Simulation summary

Within revTPSS, FePdSb [P4/nmm] is found to have a 589 nm reflectivity of 52.75 %, a refractive index at 589 nm of 2.725, an extinction coefficient at 589 nm of 3.032, a refractive index at 193 nm of 1.325 and an extinction coefficient at 193 nm of 2.143.
Nb2PtAg3 [Pmm2] was studied in HSE, where its computed energy band gap equals 0.0 eV.
CdZnSSe [Pmm2] was studied in HSE, where its computed direct band gap equals 2.056 eV. As measured, Cd0.5Zn0.5S0.5Se0.5 (wurtzite, P63mc) has a band gap of 2.43 eV (film, 300 K, optical transmission).
Within PET-OMat-S (machine-learned potential), KTl2TaSe4 [I-42m] is found to have a c11 of 42.39 GPa, a c12 of 7.22 GPa, a c13 of 8.06 GPa, a c33 of 26.15 GPa and a c44 of -0.50 GPa.